DFT results

Calculations on rhombohedral ZnSi2O2N2 (R-3m) with r²SCAN+rVV10 yield a formation energy from the elements of -1.74 eV per atom.

Calculations on cubic Sc6Rh8Ir8Si7 (Fm-3m) with the learned potential PET-MAD, at its own relaxed structure and not DFT's yield an equilibrium volume predicted by a machine-learned interatomic potential of 14.90 A^3/atom, a MLIP formation energy (MLIP-relaxed structures) of -0.971 eV per atom and a ML-potential decomposition energy (negative if stable, all structures relaxed with the same potential) of 60 meV/atom.

Calculations on Na2HgCl4 (Imma) with DFT (r2SCAN) yield a ρ of 3.63 g/cm^3, an E_compound − E_competing phases of 19 meV/atom and an atomization energy per atom of 2.64 eV per atom.

With DFT (PBE), we obtain for orthorhombic K5Mn6Sb6 (Cmm2) a computed energy gap of 0.00 eV.

With DFT (r2SCAN), we obtain for tetragonal BaLaGaHfO6 (I-4) a ρ of 7.87 g/cm^3 and an atomization energy per atom of 6.47 eV per atom.

Calculations on monoclinic Sr3Mn2P4 (C2/m) with DFT (r2SCAN) yield a volume per atom of 23.9 A^3/atom.

Calculations on rhombohedral Na2In3Pb (R-3m) with DFT (r2SCAN) yield a ρ of 5.76 g/cm^3, an atomization energy per atom of 2.18 eV per atom and a total DOS at the Fermi energy of 0.46 per eV per atom.

With r²SCAN+rVV10, we obtain for CuZn(OH)4 (Pm) a magnetic moment per atom of 0.00 μB per atom.

Calculations on orthorhombic LiMgTaO4 (Cmcm) with hybrid DFT (HSE06) yield a computed min. direct gap of 6.18 eV.

With r²SCAN+rVV10, we obtain for trigonal KCo2ScO4 (P-3m1) a largest atomic magnetic moment of 2.32 μB, a magnetization of 0.00 T and a magnetic energy difference ΔE = E_other − E_FM (lowest-energy other order) of -62 meV per magnetic atom.

With r²SCAN+U, we obtain for rhombohedral Mg3Fe3O8 (R-3m) (remark: the magnetic order is undecided) a magnetic moment per atom of 0.43 μB per atom.

With hybrid DFT (HSE06), we obtain for monoclinic PdICl (Pc) a computed min. direct gap of 1.72 eV.

With DFT (r2SCAN), we obtain for tetragonal Li2SrRh2 (I4/mmm) a volume per atom of 18.8 A^3/atom.

Calculations on Cs2U2O7 (C2/m) with DFT (r2SCAN) yield a modulus of rigidity of 21 GPa and a Young's modulus of 57 GPa.

With r²SCAN+D3, we obtain for monoclinic (H2O2)(Cl2)2 (P21/c) a magnetic moment per atom of 0.00 μB per atom.

Calculations on orthorhombic V2O5 (Fdd2) with DFT (r2SCAN) yield a volume per atom of 20.0 A^3/atom. In the lab, V2O5 (Pmmn) shows a volume of 12.91 Å³/atom (diffraction).